Computed values

cubic perovskite PbSnO3 was studied in CHGNet 0.3.0 (machine-learned potential), where its cell volume per atom equals 14.1 A^3/atom. When PbSnO3 (Fd-3m) is measured, the volume is 15.39 Å³/atom (diffraction). matlockite-type SrFCl (space group P4/nmm) was studied in DFT (PBE), where its cell volume per atom equals 20.4 A^3/atom. Experimentally, SrFCl (P4/nmm) has a volume of 19.74 Å³/atom (diffraction). Within PBE+D3(BJ), W4SSe7 (space group P3m1) is found to have a cell volume per atom of 19.5 A^3/atom. Within DFT (PBEsol), In2AlN3 (space group Imm2) (-3.6% uniaxial strain along [001]) is found to have a cell volume per atom of 13.5 A^3/atom. Al4TeSeS2 (space group P3m1) (+1.5% biaxial strain in the (0001) plane) was studied in PBE+D3(BJ), where its cell volume per atom equals 24.7 A^3/atom. Within DFT (PBEsol), PbMg2SeTe2 (space group Cm) is found to have a cell volume per atom of 33.4 A^3/atom. Within DFT-LDA, W2MoO9 (space group Cmmm) (-3% biaxial strain in the (010) plane) is found to have a cell volume per atom of 14.0 A^3/atom. Within DFT (PBE), Cu2NF (space group P-4m2) (-1.5% biaxial strain in the (001) plane) is found to have a cell volume per atom of 11.9 A^3/atom. SiC (space group Pm) was studied in DFT (PBEsol), where its cell volume per atom equals 10.5 A^3/atom. Experimentally, SiC (24-layer polytype, R3m) has a volume of 10.37 Å³/atom (diffraction). the calcium hafnium cadmium carbide Ca3Hf3Cd2C2 (space group P-4m2) was studied in PET-MAD-S 1.6 (machine-learned potential), where its cell volume per atom equals 20.9 A^3/atom. TaPb2CGe2 (space group P3m1) was studied in DFT (PBE), where its cell volume per atom equals 22.8 A^3/atom. Within DFT (PBEsol), B2 MnNi is found to have a cell volume per atom of 11.8 A^3/atom. In the lab, it shows a volume of 13.23 Å³/atom (diffraction). SiGe (space group Imm2) was studied in GFN1-xTB (tight binding), where its cell volume per atom equals 23.1 A^3/atom. Within PET-OMat-S (machine-learned potential), the strontium titanium iridium sulfide Sr2TiIrS6 (space group I4/m) (at 3 GPa) is found to have a cell volume per atom of 20.2 A^3/atom. Within r2SCAN meta-GGA, Pb3S2Se (space group P-3m1) is found to have a cell volume per atom of 27.6 A^3/atom. Within DFT (PBEsol), Co5Ni2SiGe3 (space group P-6m2) (at 3 GPa) is found to have a cell volume per atom of 11.4 A^3/atom. Within DFT (PBE), CrMn4Co10Ge5 (space group R-3m) is found to have a cell volume per atom of 11.8 A^3/atom. Within r2SCAN meta-GGA, PtZn intermetallic (space group R-3m) is found to have a cell volume per atom of 14.6 A^3/atom. Measurements on PtZn (P4/mmm) find a volume of 14.40 Å³/atom (diffraction). Within SevenNet-0 (machine-learned potential), GeHfO4 (space group P21) is found to have a cell volume per atom of 25.6 A^3/atom. When GeHfO4 (I41/a) is measured, the volume is 10.34 Å³/atom (diffraction). Within SevenNet-l3i5 (machine-learned potential), the lanthanum lutetium aluminum oxide La2LuAlO6 (space group Cm) is found to have a cell volume per atom of 14.8 A^3/atom. Within PET-MAD-S 1.6 (machine-learned potential), rock-salt CdTe (space group Fm-3m) is found to have a cell volume per atom of 28.2 A^3/atom. Experiment gives CdTe (F-43m) a volume of 34.01 Å³/atom (diffraction). Ga4SbP3As2 (space group Cm) (+2% biaxial strain in the (001) plane) was studied in GFN1-xTB (tight binding), where its cell volume per atom equals 24.2 A^3/atom. ScAlPAs (space group Pmm2) was studied in DFT (PBEsol), where its cell volume per atom equals 24.1 A^3/atom. the tantalum niobium boride TaNbB2 (space group Amm2) was studied in PET-MAD-S 1.6 (machine-learned potential), where its cell volume per atom equals 11.3 A^3/atom. Within DFT (PBEsol), Mg2GeSiN4 (space group P21) (-0.5% biaxial strain in the (010) plane) is found to have a cell volume per atom of 11.1 A^3/atom. Within MACE-MPA-0 (machine-learned potential), Ge5Sn (space group Imm2) is found to have a cell volume per atom of 25.1 A^3/atom. cubic perovskite CsPbBr3 (-2.4% uniaxial strain along [110]) was studied in CHGNet 0.3.0 (machine-learned potential), where its cell volume per atom equals 43.7 A^3/atom. Experiment gives unstrained CsPbBr3 (Pm-3m) a volume of 40.45 Å³/atom (diffraction). SnSiO4 (space group P21) was studied in DFT (PBEsol), where its cell volume per atom equals 14.7 A^3/atom. the tin vanadium germanide SnVGe2 (space group P-4m2) was studied in PET-OMat-S (machine-learned potential), where its cell volume per atom equals 26.5 A^3/atom. Mg4Ni3 intermetallic (space group C2/m) (-1.5% biaxial strain in the (001) plane) was studied in MACE-MPA-0 (machine-learned potential), where its cell volume per atom equals 16.2 A^3/atom. Within PW91, B20 OsSi is found to have a cell volume per atom of 13.9 A^3/atom. Measurements on it find a volume of 13.22 Å³/atom (diffraction). Mn (space group Fm-3m) was studied in DFT-LDA, where its cell volume per atom equals 10.1 A^3/atom. In experiments on Mn (I-43m), the volume is 12.20 Å³/atom (diffraction).